crystal & symmetry & case & functional & mean atomic volume [Å³/atom] & measured \\
\hline
monoclinic titanium molybdenum nitride TiMoN$_{2}$ & No. 12 & +0.8% (100) biaxial strain & PET-MAD-S 1.6 (machine-learned potential) & 10.0 & - \\
senarmontite (antimony(III) oxide) & - & -0.5% (001) biaxial strain & r²SCAN+D3(BJ) & 16.8 & unstrained Sb2O3 (Fd-3m): volume 17.34 Å³/atom (diffraction) \\
orthorhombic intermetallic Ag$_{5}$CuSn$_{2}$ & No. 25 & uniaxial strain ∥ [100]: +3% & DFT (PBE) & 18.8 & - \\
hexagonal copper cadmium arsenide CuCd$_{4}$As$_{3}$ & No. 187 & at 1.5 gigapascals & DFT (PBEsol) & 20.8 & - \\
cubic iridium manganese cobalt silicide IrMnCoSi & No. 216 & - & DFT (PBEsol) & 12.1 & - \\
hexagonal cadmium indium gallium oxide Cd$_{2}$InGaO$_{5}$ & No. 194 & - & DFT (PBE) & 14.1 & - \\
Zr2N2O & I4/mmm & - & r2SCAN meta-GGA & 17.8 & - \\
tetragonal tungsten(VI) oxide & No. 129 & - & r2SCAN meta-GGA & 13.9 & volume 13.83 Å³/atom (diffraction) \\